Calculated properties

At the r2SCAN level, ScPt2Al4 in R-3m shows a calculated band gap of 0.0 eV.

At the r2SCAN level, Ta4FeSi in No. 124 shows a density of 13.99 g/cm³, an energy above competing phases of 43 meV/atom, a cohesive energy of 7.17 eV/atom and a states at Fermi level of 0.69 per eV per atom.

At the r²SCAN+U+rVV10 level, Ni2SnRuO6 in No. 2 shows a density of 6.79 g/cm³, an energy above competing phases of 79 meV/atom and a states at Fermi level of 0.09 per eV per atom.

At the r2SCAN level, CoPd2Au6Zn9 in No. 162 shows a volume of 15 Å³/atom.

At the r2SCAN level, MoNiIrSi2 in No. 26 shows a largest atomic moment of 0.40 μB, a magnetisation of 0.00 T, a size of the spin polarisation at Fermi level of 0.00 % and a lead of parallel spins over the best other order of -6 meV per magnetic atom.

At the HSE06 level, Cd3ZnO4 in No. 166 shows a calculated band gap of 1.1 eV. As measured, Cd3ZnO4 (alloy, Fm-3m) has an optical gap of 2.8 eV.

According to r2SCAN, In2HfGeTe6 in No. 11 has a formation energy of -0.5 eV/atom.

At the r²SCAN+rVV10 level, Cs2SrCdI6 in No. 14 shows a shear modulus of 7 GPa and a Young's modulus of 18 GPa.

At the HSE06 level, LiMn6O12 in No. 10 shows a volume of 9 Å³/atom.

At the r²SCAN+rVV10 level, CdIn2SnAs4 in I-4 shows a shear modulus of 27 GPa and a Young's modulus of 70 GPa.

According to r²SCAN+rVV10, GaSnTaS5 in P1 has a formation energy of -0.8 eV/atom.

According to r2SCAN, KTmAgO2 in P3 has a formation energy of -2.4 eV/atom.

According to r2SCAN, SrMn2Co2Al2Si2 in No. 99 has a volume of 15 Å³/atom.

At the r2SCAN level, NaSr2AsI2 in No. 59 shows a volume of 35 Å³/atom.

At the r2SCAN level, KGd4H3Br8 in No. 6 shows a net magnetic moment of 0.0 μB/atom.

According to r2SCAN, AuAl5Si4 in No. 139 has a formation energy of 0.2 eV/atom.